Simulation summary

Q: What does binary-encounter-Bethe (BEB) theory on Hartree-Fock orbitals with an ωB97M-V threshold give for gaseous CrO2F2 (name: difluorodioxochromium) (remark: not checked against measurements; its ionization threshold is unsure; Hartree-Fock's electronic state may differ from DFT's)?
A: The total electron-impact ionization cross section at 15 eV is 0.0966 Å², the total electron-impact ionization cross section at 20 eV is 0.668 Å², the total electron-impact ionization cross section at 30 eV is 2.74 Å², the total electron-impact ionization cross section at 50 eV is 5.08 Å², the total electron-impact ionization cross section at 70 eV is 6.12 Å² and the total electron-impact ionization cross section at 100 eV is 6.69 Å².

Task: estimate the r2SCAN+rVV10+SOC result for ZrNCl (β form, freestanding monolayer) with O in place of one Cl atom (remark: a carrier spreads over the cell; one charge is never the lowest in HSE06 (negative U); such values missed their lab check).
Answer: transition level above valence band (+1/0) 0.32 eV, transition level below conduction band (+1/0) 1.88 eV, transition level relative to the vacuum level (+1/0) -6.63 eV, transition level above valence band (0/-1) 0.30 eV, transition level below conduction band (0/-1) 1.89 eV and transition level relative to the vacuum level (0/-1) -6.64 eV

Q: What does r²SCAN give for the Frank partial of vacancy type in BP (F-43m) (Burgers vector 1/3⟨111⟩, line along ⟨110⟩, fault plane (111), core structure: 5/7 ring, with every atom fourfold, dipole array with cores 13 Å apart) (remark: not checked against measurements; the cell has little or no gap, so it may not be converged)?
A: The core energy (core radius b, mean of the B and P cores) is 1.750 eV/Å and the line energy (core, elastic and stacking fault parts, mean of the B and P cores) is 2.281 eV/Å.

Task: estimate the r2SCAN ΔSCF on r2SCAN+rVV10 geometries result for a C atom (bonded to H and 2 C, and to Mo of the surface; one of 2 alike) of intact adsorbed RuCp2 on Mo(110) (clean surface) (coverage 0.89 × 10¹⁴ cm⁻²) (remark: not checked against measurements; partly dissociated, with a bond stretched by over 18%).
Answer: core-level C 1s binding-energy shift (relative to C bonded to H, 2 C and Ru in gaseous RuCp2, after adding the adsorbate-free surface's work function) -1.61 eV, initial-state part of the C 1s shift (relative to C bonded to H, 2 C and Ru in gaseous RuCp2, after adding the adsorbate-free surface's work function) 0.92 eV and final-state (screening) part of the C 1s shift (relative to C bonded to H, 2 C and Ru in gaseous RuCp2, after adding the adsorbate-free surface's work function) -2.53 eV

Q: What does r2SCAN+rVV10 give for one Kr atom in amorphous-phase HfSiO₄ (transition state at the bottleneck of one cell, in a ring of 2 Hf, 5 Si and 7 O atoms, centered 2.26 Å from the nearest atom of the unperturbed glass, shortest contact Kr–O 2.74 Å) (remark: a learned potential made the glass)?
A: The harmonic wavenumber of the guest with the glass held still (highest mode) is 190 cm-1 and the harmonic wavenumber of the guest with the glass held still (2nd highest mode) is 150 cm-1.

Q: What does ωB97M-V/SMD//B3LYP-D4 give for the aqueous cleavage of the Si-O bond of SiH3-OSiH3 (a cluster model of hydrogen silsesquioxane) by acid hydrolysis with H3O⁺ (with 3 extra explicit water molecules and 1 M etchant, via an associative route) (remark: this method missed its lab check; probably too high, as the hydronium must stay beside the bond)?
A: The electronic energy of the reactant complex relative to the separated reactants is -19.1 kJ/mol, the electronic energy of the first intermediate relative to the separated reactants (adduct) is 7.2 kJ/mol, the electronic energy of the second transition state relative to the separated reactants (H transfer) is 9.5 kJ/mol, the electronic energy of the second intermediate relative to the separated reactants (adduct) is 7.7 kJ/mol, the electronic energy of the third transition state relative to the separated reactants (Si-O breaks and H transfer) is 16.1 kJ/mol and the electronic energy of the product complex relative to the separated reactants is -3.1 kJ/mol.

Task: estimate the r2SCAN + Boltzmann transport with a constant relaxation time result for Ta₂LaLi₂O₇ (I4/mmm, tetragonal) (geometry optimized at the r²SCAN level) (remark: this method missed its lab check on Hall coefficients for a constant mean free path; the mean Hall coefficient's sign depends on the scattering that is assumed; so anisotropic that a polycrystal's value can lie far from the mean; numerically unsure, as it hardly conducts in one direction).
Answer: ordinary weak-field Hall coefficient at 295 K (negative if electron-like) (field along a) 9.04 ×10⁻¹⁰ m³/C, ordinary weak-field Hall coefficient at 295 K (negative if electron-like) (field along c) -8.87 ×10⁻¹⁰ m³/C and ordinary weak-field Hall coefficient at 295 K (negative if electron-like) (averaged over directions) 3.07 ×10⁻¹⁰ m³/C

Q: What does optB88-vdW//rev-vdW-DF2 give for the reaction Ru(C2H5)(Cp)* → Ru(C2H5)* + (Cp)* on Ru(0001) (remark: the same calculation in rev-vdW-DF2 missed its lab check)?
A: The activation barrier from the adsorbed reactant is 0.32 eV.

Q: What does optB88-vdW//rev-vdW-DF2 give for the reaction Ru(Me-amd)* → Ru(CH3NC(CH3)NCH2)* + H* on Al-terminated RuAl(100) (Me-amd: N,N'-dimethylacetamidinate) (remark: this method puts whole depositions too far uphill)?
A: The reaction energy (each species adsorbed separately) is -0.56 eV.

Q: What does scalar-relativistic r2SCAN give for an isolated pair of neutral He and Sr atoms (lowest electronic state found, classical scattering by the repulsive part of the potential, by centre-of-mass energy) (remark: not checked against measurements)?
A: The momentum-transfer cross section (at 100 eV) is 1.70 Å², the momentum-transfer cross section (at 300 eV) is 0.810 Å², the momentum-transfer cross section (at 1000 eV) is 0.299 Å² and the momentum-transfer cross section (at 3000 eV) is 0.103 Å².

Q: What does PBEsol + Boltzmann transport with a constant mean free path give for Rh₂KAs₂ (I4/mmm, tetragonal) (geometry optimized at the r²SCAN level) (remark: the same calculation in r2SCAN missed its lab check; so anisotropic that a polycrystal's value can lie far from the mean)?
A: The ordinary weak-field Hall coefficient at 295 K (negative if electron-like) (field along a) is -6.79 ×10⁻¹⁰ m³/C, the ordinary weak-field Hall coefficient at 295 K (negative if electron-like) (field along c) is -8.14 ×10⁻¹⁰ m³/C and the ordinary weak-field Hall coefficient at 295 K (negative if electron-like) (averaged over directions) is -7.24 ×10⁻¹⁰ m³/C.

Q: What does r²SCAN give for a substitutional S dopant (S_Ge) in germanium (q = +1, spin S = 1/2)?
A: The displacement of S from the lattice site is 0.02 Å.

Q: What does r2SCAN + a Boltzmann size-effect model give for D019 MoRh3 (P63/mmc) ((10-10) top surface, current in that plane and perpendicular to [0001], single crystal with fully diffuse surfaces) (remark: not checked against measurements; its bulk resistivity comes from a calculation that missed its lab check)?
A: The thin-film resistivity at 295 K (5 nm thick) is 31.1 μΩ cm, the thin-film resistivity at 295 K (10 nm thick) is 25.6 μΩ cm and the thin-film resistivity at 295 K (20 nm thick) is 22.7 μΩ cm.

Task: estimate the r2SCAN+rVV10 result for a top Ni atom (originally bonded to 5 Cl) carrying 2 C2H5 (the surface has 2 Cl fewer) on NiCl₂(101̄4) surface (lateral cell area of 1.44 nm²) (remark: includes a rearrangement of the surface).
Answer: Bader charge of the Ni atom 0.64 e, total Bader charge of the ligands -0.35 e, outward displacement of the Ni atom 0.25 Å, length of the Ni atom's shortest bond to the surface 2.30 Å and number of the Ni atom's remaining bonds to the surface 2

Task: estimate the transition-state theory on ωB97M-V result for the gas-phase reaction Fe(acac)3 + HF → FeF(acac)2 + Hacac (acac: acetylacetonato) (remark: not checked against measurements; a ground state's spin is unsure; the barrier from the reactants' complex may be much higher).
Answer: log10 of the rate per molecule in s⁻¹ under 100 Pa of the co-reactant (200 °C) -2.3, log10 of the rate per molecule in s⁻¹ under 100 Pa of the co-reactant (300 °C) -1.7 and log10 of the rate per molecule in s⁻¹ under 100 Pa of the co-reactant (400 °C) -1.2

Task: estimate the RPBE result for a Si dangling bond back-bonded to three N atoms near the Si₃N₄/GaN(11̄00) interface (5.0 Å into the amorphous Si3N4 from interface 2, total charge 0, reaction: Si• + H2 → Si-H + H) (remark: one path at one site in one model; the released atom ends up bonded, not free; an end point may not be fully relaxed; the bonds that change differ from those named; more than one step, with one saddle converged; not checked against measurements).
Answer: energy of the transition state relative to the neutral dangling bond alone and H2 in the gas 1.53 eV

Task: estimate the r2SCAN-D4/SMD//B3LYP-D4 result for the aqueous cleavage of the Si-O bond of Si(C3H7)(OH)2-OSiH3 (a cluster model of a low-k film or a silane's monolayer) by water (3 further explicit waters, in pure water, an alternative to the lowest path found, associative path) (remark: this method missed its lab check).
Answer: Gibbs energy barrier at 25 °C (largest rise from the reactants or any minimum reached first) 100.1 kJ/mol

Q: What does a collision-limit estimate on CCSD(T)//PBE0-D3(BJ) give for the gas-phase reaction Pt(CO)3(PMe3) → Pt(CO)3 + PMe3 (remark: not checked against measurements)?
A: The log10 of an upper bound on the high-pressure rate constant in s⁻¹ (200 °C) is 6.6, the log10 of an upper bound on the high-pressure rate constant in s⁻¹ (300 °C) is 8.7 and the log10 of an upper bound on the high-pressure rate constant in s⁻¹ (400 °C) is 10.2.

Q: What does HSE06 give for a Fe–H defect pair (Feᵢ–Hᵢ) in silicon (charge 0, spin 3/2, about Cs symmetry, nucleus: Si with 4 Si at 2.34 to 2.35 Å, 4.83 Å from the atom with the most spin) (remark: the isotropic part lacks core polarization)?
A: The isotropic ²⁹Si hyperfine coupling a is -9.61 MHz and the axial ²⁹Si hyperfine coupling b (A∥ = a + 2b) is -1.30 MHz.

Q: What does r²SCAN give for an In atom (bonded to 6 O; 3.86 Å from the defect) at an O vacancy holding two H (charge 0; as two H on metals; the missing O was bonded to 2 Ga and 1 Zn; nearest metals Ga at 1.7 Å, Ga at 1.9 Å, Zn at 2.0 Å, Zn at 3.8 Å and In at 3.9 Å) in InGaZnO₄ with an amorphous structure (remark: not checked against measurements; a learned potential made the glass; with the core hole its sign may differ)?
A: The initial-state In 1s binding-energy shift (relative to its element's mean in the defect-free film) is -0.17 eV and the initial-state In 1s binding-energy shift (relative to the same atom without the defect) is 0.01 eV.

Task: estimate the ωB97X-D3(BJ) result for gaseous BCl3(py) (name: trichloro(pyridine)boron).
Answer: Hirshfeld charge on the B atom 0.08 e, least positive Hirshfeld charge on one Cl atom -0.18 e, most positive Hirshfeld charge on one Cl atom -0.15 e and Hirshfeld charge on the pyridine ligand 0.42 e

Q: What does PBE0-D3(BJ)//ωB97X-D3(BJ) give for e + TiCl(NH₃) → NH₃ + TiCl+ + 2e (dissociative ionization, gas phase) (remark: not checked against measurements; a ground state's spin is unsure)?
A: The thermochemical threshold energy at 0 K is 8.17 eV.

Q: What does r²SCAN give for Os₂LuSi₂ (I4/mmm, tetragonal)?
A: The lattice constant a is 4.1442 Å and the lattice constant c is 9.4792 Å.
In the lab, it shows a = 4.12, c = 9.573 Å.

Q: What does r2SCAN-D4//ωB97X-D3(BJ) give for the gas-phase dissociative ionization e⁻ + Ru(Me-amd)(CO)2 → Ru(Me-amd)(CO) + CO⁺ + 2 e⁻ (Me-amd: N,N'-dimethylacetamidinato) (remark: not checked against measurements)?
A: The thermochemical threshold energy at 0 K is 16.45 eV.